Calculated properties

| formula | symmetry | case | method | remark | ω_max(Γ) [cm⁻¹] | experimental value |
|---|---|---|---|---|---|---|
| RuIr | P4/mmm | - | PET-OMAD-S (machine-learned potential) | without LO-TO splitting | 167 | - |
| Sr₃Sc₂O₆ | I4/mmm | - | r2SCAN meta-GGA | without LO-TO splitting | 682 | - |
| Cd₂Si₂P₃Bi | C2 | - | r2SCAN meta-GGA | without LO-TO splitting | 459 | - |
| AlBr₂ | C2/m | - | PBEsol+D4 | doubtful: it relaxed to a cell whose proportions differ from the given one's by over 8%; without LO-TO splitting | 462 | - |
| Sc₄PdNi₂Cu | R3̄m | +1% biaxial strain in the (10-10) plane, other dimensions held | DFT (PBEsol) | without LO-TO splitting | 252 | - |
| Li2SrGeSe2S2 | Fmm2 | - | PET-OMAD-S (machine-learned potential) | without LO-TO splitting | 380 | - |
| SrPd₂GeP | I4mm | - | r2SCAN meta-GGA | without LO-TO splitting | 256 | - |
| Cd₄Co | I4/m | +2.25% biaxial strain in the (001) plane, other dimensions held | DFT (PBEsol) | without LO-TO splitting | 201 | - |
| Sr2Ca2Bi2S | I4/mmm | -4.5% uniaxial strain along [001], other dimensions held | r2SCAN meta-GGA | without LO-TO splitting | 392 | - |
| SbTe₅ | P2/m | +3% biaxial strain in the (001) plane, other dimensions held | DFT (PBEsol) | without LO-TO splitting | 137 | - |
| CoSi | Immm | - | DFT (PBEsol) | without LO-TO splitting | 521 | CoSi (P213): highest zone-centre phonon = 420 cm⁻¹ (single crystal, infrared reflectivity) |
| Zn₂HfO₄ | Cmmm | - | MACE-MPA-0 (machine-learned potential) | without LO-TO splitting | 672 | - |
| MgScCu2 | Fm-3m | +1% biaxial strain in the (111) plane | HSE06 hybrid DFT | without LO-TO splitting | 267 | - |
| Na₄Zn | I4/mmm | - | HSE06 hybrid DFT | without LO-TO splitting | 131 | - |
| ZrRhAs | F4̄3m | - | DFT (PBEsol) | without LO-TO splitting | 227 | - |
| TiV₂C₂ | R3̄m | - | DFT (PBEsol) | without LO-TO splitting | 678 | - |
| TlRbHgTe | F4̄3m | - | WC | without LO-TO splitting | 97 | - |
| Rh₂CoAl₃ | P4/mmm | - | r2SCAN meta-GGA | without LO-TO splitting | 424 | - |
| SnCSi | Imm2 | - | DFT (PBEsol) | without LO-TO splitting | 601 | - |
| GaAl₂P₃ | Immm | - | DFT (PBEsol) | without LO-TO splitting | 315 | - |
| Pb₃Ge₂Si | P3m1 | - | PET-OMat-S (machine-learned potential) | without LO-TO splitting | 274 | - |
| MgHg₄STe₄ | Imm2 | -3% uniaxial strain along [001] | MACE-MPA-0 (machine-learned potential) | without LO-TO splitting | 256 | - |
| CaCo₂O₆ | P3̄1m | +2.25% uniaxial strain along [11-20], other dimensions held | DFT (PBEsol) | without LO-TO splitting | 660 | - |
| Rb₂ThSnS₄ | P2/m | - | HSE06 hybrid DFT | without LO-TO splitting | 291 | - |